Computed values

At the DFT-PBEsol level, W₃Mo₅ intermetallic (Cmm2) shows a ΔE_f of 0.00 eV/atom.
At the SevenNet-0 (machine-learned potential) level, Sr₃Hf₂TaO₉ (strontium hafnium tantalum oxide) (P3̄m1) shows an atomic volume of 14.0 Å³/atom.
According to PET-OMAD-S+D3(BJ) (machine-learned potential), As2 Bi1 Mg3 P1 (P6̄m2) (at 0.5 GPa) has an atomic volume of 27.9 Å³/atom.
According to DFT (LDA), WMoTe₄ (tungsten molybdenum telluride) (P6̄m2) has an effective mass of electrons of 0.46 m_e.
In the lab, unstrained MgO (rocksalt, Fm-3m) shows a highest zone-centre phonon of 396 cm⁻¹ (single crystal, 300 K, infrared spectroscopic ellipsometry). According to DFT-PBE, B4 MgO (at the lattice parameters of ZnO) (remark: without LO-TO splitting) has an ω_max(Γ) of 521 cm^-1.
According to LDA (VWN), Pb2 S1 Se1 (P4mm) (remark: doubtful: it includes the strain energy of another functional's geometry) has an energy relative to the P4/nmm phase of 3.09 meV atom⁻¹.
When InS (Pnnm) is measured, the formation enthalpy is -138.1 kJ/mol (298.15 K). At the DFT-PBE level, InS (indium sulfide) (C2/m) (remark: doubtful: it includes the strain energy of another functional's geometry) shows a ΔE_f of -0.48 eV/atom.
According to DFT-PBE, Sc₂TaNbN₄ (scandium tantalum niobium nitride) (P3m1) ((112̄0)-plane biaxial strain: +2.4%) has a density of electronic states g(E) within roughly 0.4 eV on either side of the Fermi level of 0.142 states/eV per atom and a mean in-plane stress σ_∥ (positive = tensile) of 12.30 GPa.
According to GW (G0W0 from PBEsol), half-Heusler HfPdSn (F-43m) has a calculated lowest direct band-gap energy E_dir of 1.837 eV.
As measured, SnSe2 (P-3m1) has a volume of 25.73 Å³/atom (diffraction). At the PBE+D3(BJ) level, 1T-SnSe₂ (P3̄m1) shows an atomic volume of 25.6 Å³/atom.
At the DFT-r2SCAN level, VNbP₂ (vanadium niobium phosphide) (P3m1) (at 6 GPa) (remark: doubtful) shows a ⟨v_F⟩ of 2.738 10⁵ m/s.
According to LAK, W3Mo2 (I4/mmm) has an atomic volume of 16.2 Å³/atom.
According to DFT-PBEsol, O5 Sb1 Ta1 (I4mm) (at 2 GPa) has an atomic volume of 18.3 Å³/atom.
According to DFT-PBE, O9 Te1 W2 (Cmmm) (-3.6% strain along [100], no Poisson relaxation) has a nearest-neighbor distance averaged over all atoms of 1.894 angstrom, a shortest center-to-vertex distance in the Te coordination polyhedron of 1.907 angstrom and a longest Te–neighbour distance in the first coordination sphere of 1.913 angstrom.
At the DFT-PBE level, Br1 I2 Tl3 (P6̄m2) shows a single-crystal elastic constant C13 of 11.92 GPa, a single-crystal elastic constant C33 of 25.98 GPa and a single-crystal elastic constant C44 of 8.33 GPa.
According to DFT-PBEsol, YGa₂AlN₄ (yttrium gallium aluminum nitride) (P3m1) has a hole effective mass (harmonic mean over directions) of 0.847 m_e.